{"compound": "CsK3Au2As2", "space_group": "Pm", "method": "PBEsol", "remark": "without LO-TO splitting", "highest Γ-point phonon frequency [cm-1]": 212}
{"compound": "rhombohedral NaGdSe2 (sodium gadolinium selenide)", "space_group": "R-3m", "system": "-2.4% equibiaxial strain in (0001), other strain components zero", "method": "PET-OMat-S (machine-learned potential)", "remark": "without LO-TO splitting", "highest Γ-point phonon frequency [cm-1]": 190}
{"compound": "monoclinic Ca3CoC4 (calcium cobalt carbide)", "space_group": "C2/m", "system": "+1% equibiaxial strain in (100)", "method": "r2SCAN", "remark": "without LO-TO splitting", "highest Γ-point phonon frequency [cm-1]": 1642}
{"compound": "tetragonal In4SbPBi2", "space_group": "I-4", "method": "vdW-DF3-opt2", "remark": "without LO-TO splitting", "highest Γ-point phonon frequency [cm-1]": 281}
{"compound": "tetragonal LiCuC2 (lithium copper carbide)", "space_group": "P4/mmm", "method": "HSE06", "remark": "without LO-TO splitting", "highest Γ-point phonon frequency [cm-1]": 2057}
{"compound": "beta-copper tetraiodomercurate", "system": "+3% [001] uniaxial strain", "method": "MACE-MPA-0+D3(BJ) (machine-learned potential)", "remark": "without LO-TO splitting", "highest Γ-point phonon frequency [cm-1]": 141}
{"compound": "tetragonal NbZn2 intermetallic", "space_group": "I4/mmm", "method": "PBEsol", "remark": "without LO-TO splitting", "highest Γ-point phonon frequency [cm-1]": 216}
{"compound": "tetragonal TaNbCu3Al3 intermetallic", "space_group": "P4mm", "system": "+3% equibiaxial strain in (001)", "method": "PBEsol", "remark": "without LO-TO splitting", "highest Γ-point phonon frequency [cm-1]": 311}
{"compound": "tetragonal potassium tetrafluoroaurate(III)", "space_group": "I4/mcm", "method": "r2SCAN", "remark": "without LO-TO splitting", "highest Γ-point phonon frequency [cm-1]": 585}
{"compound": "monoclinic Ga2TaNbO8 (gallium tantalum niobium oxide)", "space_group": "P2", "method": "HSE06", "remark": "without LO-TO splitting", "highest Γ-point phonon frequency [cm-1]": 847}
{"compound": "monoclinic silicon monophosphide", "space_group": "C2/m", "system": "+1.5% [010] uniaxial strain", "method": "PET-MAD-S 1.6+D3(BJ) (machine-learned potential)", "remark": "without LO-TO splitting", "highest Γ-point phonon frequency [cm-1]": 523, "measured": "unstrained SiP (Cmc21): highest zone-centre phonon = 554 cm⁻¹ (polarised Raman)"}
{"compound": "trigonal Co2ZnGe2 (cobalt zinc germanide)", "space_group": "P-3m1", "method": "HSE06", "remark": "without LO-TO splitting", "highest Γ-point phonon frequency [cm-1]": 304}
{"compound": "Al4SiGe3P4", "space_group": "Cm", "system": "+2% biaxial strain in the (001) plane", "method": "r2SCAN", "remark": "without LO-TO splitting", "highest Γ-point phonon frequency [cm-1]": 426}
{"compound": "tetragonal MgCsRbBrCl3", "space_group": "I4mm", "system": "+3% equibiaxial strain in (001), other strain components zero", "method": "PBEsol", "remark": "without LO-TO splitting", "highest Γ-point phonon frequency [cm-1]": 284}
{"compound": "hexagonal CaPdO3 (calcium palladium oxide)", "space_group": "P6322", "method": "SG4", "remark": "without LO-TO splitting", "highest Γ-point phonon frequency [cm-1]": 607}
{"compound": "trigonal RbLiZnF6 (rubidium lithium zinc fluoride)", "space_group": "P312", "method": "HSE06", "remark": "without LO-TO splitting", "highest Γ-point phonon frequency [cm-1]": 472}
{"compound": "monoclinic Ca2Hf3O8 (calcium hafnium oxide)", "space_group": "C2/m", "system": "sheared by +2.25% between the [100] and [010] axes", "method": "r2SCAN", "remark": "without LO-TO splitting", "highest Γ-point phonon frequency [cm-1]": 661}
{"compound": "trigonal Ni2Ga2Sn intermetallic", "space_group": "P-3m1", "system": "-4.5% equibiaxial strain in (0001)", "method": "HSE03", "remark": "without LO-TO splitting", "highest Γ-point phonon frequency [cm-1]": 255}
{"compound": "tetragonal YMn2Ga2C (yttrium manganese gallium carbide)", "space_group": "P4/mmm", "system": "-2% [100] uniaxial strain", "method": "HSE06", "remark": "without LO-TO splitting", "highest Γ-point phonon frequency [cm-1]": 584}
{"compound": "chalcopyrite zinc silicon diphosphide", "system": "-1% [110] uniaxial strain", "method": "r2SCAN", "remark": "without LO-TO splitting", "highest Γ-point phonon frequency [cm-1]": 491, "measured": "unstrained ZnSiP2 (I-42d): highest zone-centre phonon = 494 cm⁻¹ (optical phonon spectroscopy)"}
{"compound": "tetragonal Li2InGaTe4 (lithium indium gallium telluride)", "space_group": "I-4", "method": "PET-OMat-S (machine-learned potential)", "remark": "without LO-TO splitting", "highest Γ-point phonon frequency [cm-1]": 306}
{"compound": "hexagonal MnNi5 intermetallic", "space_group": "P-6m2", "method": "PET-OMat-S (machine-learned potential)", "remark": "without LO-TO splitting", "highest Γ-point phonon frequency [cm-1]": 296}
{"compound": "MoSi2-type AlAu2", "system": "+0.5% equibiaxial strain in (001)", "method": "LDA", "remark": "without LO-TO splitting", "highest Γ-point phonon frequency [cm-1]": 215}
{"compound": "rhombohedral GeSi8C", "space_group": "R3m", "system": "P = 8 GPa", "method": "r2SCAN", "remark": "without LO-TO splitting", "highest Γ-point phonon frequency [cm-1]": 770}
{"compound": "rhombohedral FrKF2 (francium potassium fluoride)", "space_group": "R-3m", "system": "-2.4% equibiaxial strain in (0001)", "method": "PBEsol", "remark": "without LO-TO splitting", "highest Γ-point phonon frequency [cm-1]": 250}
{"compound": "rhombohedral BaNiLiGa intermetallic", "space_group": "R3m", "method": "PET-OMat-S (machine-learned potential)", "remark": "without LO-TO splitting", "highest Γ-point phonon frequency [cm-1]": 393}
{"compound": "cubic Rb2TlRhF6 (rubidium thallium rhodium fluoride)", "space_group": "Fm-3m", "method": "r2SCAN", "remark": "without LO-TO splitting", "highest Γ-point phonon frequency [cm-1]": 524}
{"compound": "hydrogen bromide phase III", "system": "P = 1.5 GPa", "method": "HSE06+D3", "remark": "without LO-TO splitting", "highest Γ-point phonon frequency [cm-1]": 2371}
{"compound": "tetragonal La2SrTe2F4", "space_group": "I4/mmm", "method": "PBEsol", "remark": "without LO-TO splitting", "highest Γ-point phonon frequency [cm-1]": 356}
{"compound": "tetragonal Nb2Hf2CN3", "space_group": "P4/mmm", "method": "SevenNet-0 (machine-learned potential)", "remark": "without LO-TO splitting", "highest Γ-point phonon frequency [cm-1]": 457}
{"compound": "trigonal PbSi4C5", "space_group": "P3m1", "method": "PBEsol", "remark": "without LO-TO splitting", "highest Γ-point phonon frequency [cm-1]": 916}
{"compound": "monoclinic AlGa3N3As", "space_group": "Pm", "method": "PBEsol", "remark": "without LO-TO splitting", "highest Γ-point phonon frequency [cm-1]": 617}